According to PET-OMAD-S (machine-learned potential), HfZr4CN4 (space group Imm2) has a formation energy of -1.79 eV per atom.
According to r²SCAN, B2AlIn5Sb4As4 (space group Imm2) has a density of 5.523 g/cm³, a mean distance to the nearest neighbour of 2.401 Å, a lattice constant a of 8.335 Å, a lattice constant b of 8.484 Å, a lattice constant c of 11.99 Å and a mean distance from Al to its 4 nearest neighbours of 2.616 Å.
At the r²SCAN level, a Cu substitutional on Ru (CuRu) (8-fold site) in Ru2RhCoAl4 (space group R3m) (1 in 8) (remark: doubtful) shows a net spin moment of the cell of 1.101 μB.
At the OFR2 level, a Si substitutional on O (SiO) (3-fold site) in orthorhombic calcium zirconate (space group Pnma) (1 in 24) (remark: doubtful: it includes the strain energy of another functional's geometry) shows a substitution energy of 10.59 eV.
According to HSE06, a Si substitutional on Al (SiAl) (site 1 of 4) in NiCu5Al4 (space group P3m1) (25% Si) has a density of states within about 0.4 eV of the Fermi level of 0.248 states/eV per atom and a spin polarisation near the Fermi level of -6.42 %.
According to HSE06, a neutral vacancy on the Ru sublattice (VRu) (site 3 of 3) in Ru3CuAl4 (space group P4/mmm) (32-atom cell, from the pure elements) (remark: doubtful: it includes the strain energy of another functional's geometry) has a formation energy of 1.67 eV.
At the HISS level, Ta substituting for In in wurtzite InAs (space group P63mc) (12.5% Ta) (remark: doubtful) shows a calculated widest gap near the Fermi level of 0.402 eV. In the lab, InAs (wurtzite, P63mc) shows a band gap of 0.48 eV (nanostructure, 10 K, polarized photocurrent spectroscopy).
According to r²SCAN, BiSO3F (space group P2_1/m) has a lowest optical phonon at the zone centre (negative if imaginary) of 35.42 cm⁻¹.
At the rev-vdW-DF2 level, ordered NiTe0.5Se1.5 (space group C2/m) shows a volume of 19.1 Å³ per atom.
At the PBEsol level, Ta2Ni2GeSi (space group Pmc2_1) shows a density of states within about 0.4 eV of the Fermi level of 0.556 states/eV per atom.
At the r²SCAN level, a B substitutional on Ge (BGe) (4-fold site) in Ge3N4 (germanium nitride) (space group I4_1/amd) (1 in 12) shows a lattice constant a of 5.737 Å, a lattice constant c of 8.164 Å, a mean distance from the doped site to its 4 nearest neighbours of 1.714 Å and a change in volume per atom of -3.365 %.
At the HSE06 level, Ag3In2GaSe6 (space group C2) shows a calculated widest gap near the Fermi level of 1.135 eV and a calculated gap between filled and empty levels of 1.135 eV.
At the LDA level, the (001) facet of V2TiMoO8 (space group Immm) (9.8 Å film) shows a net magnetic moment of 0.24 μB per atom.
At the PBEsol level, Ta2WMoP4 (space group P-6m2) shows an elastic constant C33 of 473.7 GPa, an elastic constant C44 of 206.4 GPa, a Poisson's ratio (Hill average) of 0.247, a longitudinal speed of sound in a polycrystal of 6.230 km/s, a transverse speed of sound in a polycrystal of 3.611 km/s and an elastic Debye temperature of 485.9 K.
At the r²SCAN level, a neutral vacancy on the N sublattice (VN) (site 4 of 4) in Ga3Al3N4As2 (space group P3m1) (36-atom cell) shows a mean outward shift of the defect site's first shell of neighbours of -0.136 Å and a largest shift of a host atom of 1.133 Å.
According to r²SCAN+D3(BJ), a 2D sheet of tetragonal bismuth oxychloride (space group P4/nmm) (2 layers) has an ionization potential of 7.73 eV.
According to PET-OMat-S (machine-learned potential), Y3AgPd2Si2Ge (space group Amm2) has a bulk modulus of 95 GPa.
At the LDA level, the (010) facet of MgPd2 (space group Pnma) (8.2 Å film) shows a work function of 4.33 eV.
According to PBE0, CdI2-type nickel dioxide has a calculated widest gap near the Fermi level of 3.293 eV and a calculated gap between filled and empty levels of 3.293 eV.
According to r²SCAN, a neutral vacancy on the Mn sublattice (VMn) in CsLiMnTe2 (space group I-4m2) (45-atom cell, from the pure elements) (remark: not the ground state) has a formation energy of 2.38 eV.
At the r²SCAN level, a Co substitutional on Rh (CoRh) (5-fold site) in HfRh6Si4 (space group P-6m2) (1 in 18) shows a density of states within about 0.4 eV of the Fermi level of 0.399 states/eV per atom.
At the PBEsol level, the (100) facet of TiVAs (space group P4/nmm) (10.6 Å film) shows a density of states within about 0.2 eV of the Fermi level of 0.861 states/eV per atom.
According to r²SCAN, Mg4Ag5AuInHg (space group P2/m) has a density of 8.649 g/cm³, a mean distance to the nearest neighbour of 2.843 Å, a lattice constant a of 5.823 Å, a lattice constant b of 4.654 Å, a lattice constant c of 8.140 Å and a β of the conventional cell of 90.85 °.
According to optB88-vdW, the (101) facet of Nb4GaGe (space group P4/mcc) (4.0 Å film) has a density of states within about 0.2 eV of the Fermi level of 1.006 states/eV per atom.